Within GW (G0W0@HSE06), Ge2As2Te5 [P-3m1] is found to have a computed Eg (direct) of 0.64 eV, a quasiparticle weight at the valence band maximum of 0.77, a Z_CBM of 0.78, a computed energy gap including spin-orbit interaction of 0.43 eV and a computed minimum direct band gap with spin-orbit coupling of 0.49 eV.
Within r2SCAN+rVV10, Ra2OAtF [C2/m] is found to have a computed Eg (direct) of 2.82 eV, a computed energy gap including spin-orbit interaction of 2.53 eV and a computed minimum direct band gap with spin-orbit coupling of 2.57 eV.
Within r2SCAN+rVV10, Li4TlBr5 [P3m1] is found to have a computed Eg (direct) of 2.85 eV and a computed energy gap including spin-orbit interaction of 2.41 eV.
Na2TlCl3 [Pmc21] was studied in HSE06, where its computed Eg (direct) equals 4.55 eV, its computed energy gap including spin-orbit interaction equals 3.81 eV and its computed minimum direct band gap with spin-orbit coupling equals 4.24 eV.
Within HSE06, NaSmP4O12 [P21/c] (remark: 4f levels left out) is found to have a computed Eg (direct) of 7.70 eV.
Within HSE06, MoO3 [Pnma] is found to have a computed Eg (direct) of 2.99 eV and a computed energy gap including spin-orbit interaction of 2.97 eV. Experimentally, it has a band gap of 2.9 eV (direct). Experimentally, MoO3 (orthorhombic alpha-MoO3, Pnma) has a smallest direct gap of 3.2 eV (nanostructure, diffuse reflectance spectroscopy).
CaTe [Pm-3m] was studied in r2SCAN+rVV10, where its computed Eg (direct) equals 0.18 eV and its computed energy gap including spin-orbit interaction equals 0.18 eV. When CaTe (Fm-3m) is measured, the optical gap is 4.1 eV.
C4H10O6Zn (zinc diacetate dihydrate) [C2/c] was studied in HSE06, where its computed Eg (direct) equals 6.98 eV and its computed energy gap including spin-orbit interaction equals 6.97 eV.
Li2FeV(PO4)2 [P21/m] was studied in HSE06, where its computed Eg (direct) equals 3.50 eV.
Within r2SCAN, K2USnO6 [Fm-3m] is found to have a computed Eg (direct) of 2.24 eV and a computed energy gap including spin-orbit interaction of 1.90 eV.
Within HSE06, C20H22N8Pd [P-1] is found to have a computed Eg (direct) of 3.20 eV and a computed energy gap including spin-orbit interaction of 3.13 eV.
Within HSE06, K2Mo2O5(SeO3)2 [Pnma] is found to have a computed Eg (direct) of 4.06 eV and a computed energy gap including spin-orbit interaction of 4.04 eV.